compound, symmetry, system, measured, theory, remark, ΔEf [eV/atom]
SrCaHfPbO6, F-43m, -, -, PW91, doubtful: it includes the strain energy of another functional's geometry, -2.46
Ta3Mo3C4Si2, P-3m1, -, -, PBEsol, doubtful: it includes the strain energy of another functional's geometry, -0.34
D022 TaPd3, I4/mmm, -, formation enthalpy = -144.4 kJ/mol (direct synthesis calorimetry at 1473 K), PBE, -, -0.48
Li2Pd, P6/mmm, -, -, PBEsol, -, -0.33
SbNbTe4, Cmmm, -, -, PBEsol, -, 0.02
LiGa2, P6/mmm, -, -, MS2, -, -0.23
ordered ReSe0.5Te1.5, P3m1, -, -, rev-vdW-DF2, -, 0.16
HfZrNiP, Pm, -, -, PBEsol, doubtful: it includes the strain energy of another functional's geometry, -1.06
ordered Ga0.5Al0.5Sb, Cm, -, -, MACE-MPA-0 (machine-learned potential), -, -0.17
Y4BiAsO4, C2/m, -, -, vdW-DF, -, -2.87
TaCu, R-3m, -, -, PBEsol, -, 0.28
NaPt4Sb2, R-3m, -, -, PET-OMAD-S (machine-learned potential), -, -0.29
ZrSiC2, R3m, -, -, vdW-DF-cx, -, -0.02
K3P, P63/mmc, -, -, PW91, -, -0.35
CoPdSi2, P21, -, -, r²SCAN, doubtful: it includes the strain energy of another functional's geometry, -0.31
Cd2MgN2, I4/mmm, -, -, MACE-MPA-0 (machine-learned potential), -, 0.34
NbSi2C3, Imm2, -, -, rSCAN, doubtful: it includes the strain energy of another functional's geometry, 0.01
ordered LiCl0.5I0.5, P4mm, -, -, rev-vdW-DF2, -, -1.70
Pb2SnTiO6, Amm2, -, -, r²SCAN, doubtful: it includes the strain energy of another functional's geometry, -2.13
CaMg2Cl6, -, isolated sheet, -, PBEsol, -, -2.08
GeSb2Se2Te2, Imm2, -, -, MACE-MPA-0 (machine-learned potential), -, -0.10
BiNbO4, P-4m2, -, -, PBEsol, doubtful: it includes the strain energy of another functional's geometry, -1.93
TaSbSe5, I4mm, -, -, PBEsol, -, 0.10
AlB5N6, P31m, -, -, RPBE, doubtful: it includes the strain energy of another functional's geometry, -0.88
Cr4GaTlC2, P-6m2, -, -, RPBE, doubtful: it includes the strain energy of another functional's geometry, 0.11
ordered SnS0.2Se1.8, P3m1, -, -, LDA, doubtful: it includes the strain energy of another functional's geometry, -0.33
Zn2As3I, C2/c, -, -, PET-MAD-S 1.6 (machine-learned potential), -, -0.32
Ca2HfSnO6, Pmm2, -, -, MACE-MPA-0 (machine-learned potential), -, -2.86
Ti3Nb3C4, P-3m1, -, -, r²SCAN, -, -0.66
ordered Si0.5Sn0.5, P63mc, -, -, PBE, doubtful: it includes the strain energy of another functional's geometry, 0.16
AlIn3PSb3, R3m, -, -, PET-OMat-S+D3(BJ) (machine-learned potential), -, -0.06
ordered GaSe0.5S0.5, P63mc, -, -, LDA, -, -0.63